Calculated properties

[SG4] K6O2S in P-31m: volume = 30.5 Å³/atom
[DFT (PBEsol)] rock-salt ScS in Fm-3m, -0.75% uniaxial strain along [001]: volume = 16.9 Å³/atom; vs experiment: unstrained ScS (Fm-3m): volume = 17.23 Å³/atom (diffraction)
[DFT (PBEsol)] BaScAu2Ga2 in No. 164: volume = 22.5 Å³/atom
[DFT (PBEsol)] LiCu2Ge in No. 225: volume = 12.2 Å³/atom; vs experiment: volume = 12.78 Å³/atom (diffraction)
[DFT (PBEsol)] Sr4ZrPb3O12 in No. 2, biaxial ε_∥ = -0.8%, (010) plane: volume = 14.2 Å³/atom
[r2SCAN meta-GGA] LaYInCd in F-43m: volume = 28.6 Å³/atom
[MS2] InAl2NP2 in No. 119: volume = 17.7 Å³/atom
[r²SCAN+rVV10] Mg6In2C in No. 123: volume = 19.6 Å³/atom
[MACE-MPA-0 (machine-learned potential)] ordered CsYS1.5Te0.5 in No. 156, biaxial ε_∥ = -3%, (0001) plane: volume = 30.4 Å³/atom
[MS0] AgGa3As2Se2 in No. 115: volume = 23.9 Å³/atom
[DFT-LDA] KPbIrH6 in No. 216: volume = 11.9 Å³/atom
[MACE-MPA-0 (machine-learned potential)] TaRu2Pt in No. 119: volume = 15.2 Å³/atom
[r2SCAN meta-GGA] ordered Mg0.4Hg0.6Se0.6Te0.4 in No. 160, biaxial ε_∥ = +3%, (0001) plane: volume = 31.8 Å³/atom
[MACE-MPA-0 (machine-learned potential)] LaYMn2Ru2P4 in No. 21: volume = 15.7 Å³/atom
[GAM] LaTiNi2 in No. 38: volume = 18.5 Å³/atom
[PET-OMat-S (machine-learned potential)] Sn3Cu2In in P-6m2: volume = 22.3 Å³/atom